DFT results

Compound, Space group, Case, lab value, Method, Remark, Result
CeFeSi(100) surface, P4/nmm, 4.0 Å thick film, -, DFT (PBEsol), -, largest spin moment on one atom 0.000 μB
Ti₂VMoN₂(100) surface, Imm2, 4.0 Å thick film, -, r2SCAN meta-GGA, -, work function 3.50 eV
Ru2GeSi, P21, "(001) surface, 9.5 Å film", -, DFT (PBE), doubtful: it includes the strain energy of another functional's geometry, surface energy 2.06 J/m2
theta-Al₂O₃(100) surface, -, 11.6 Å thick film, -, r2SCAN meta-GGA, -, ionization energy 7.22 eV
Au2AgSn, P-6m2, "(11-20) surface, 4.2 Å film", -, DFT-LDA, -, work function 4.65 eV
C40 CrSi₂(0001) surface, P6₂22, 6.3 Å thick film, -, DFT (PBEsol), doubtful, surface energy 2.18 J/m2
CdI2-type MgCl₂, -, -, "a = 3.641, c = 5.927 Å (diffraction); MgCl2 (R-3m): density 2.3 g/cm³ (298 K)", PBE+D3(BJ), -, lattice constant a 3.620 Å; lattice constant c 5.849 Å; density 2.381 g/cm³; mean distance to the nearest neighbour 2.503 Å; mean distance from Mg to its 6 nearest neighbours 2.503 Å
RuCuAl4, P4/nmm, "Mn substituting for Ru, 1 in 4", -, AM05, -, density of states within about 0.4 eV of the Fermi level 0.504 states/eV per atom; spin polarisation near the Fermi level -12.67 %; largest spin moment on one atom 2.414 μB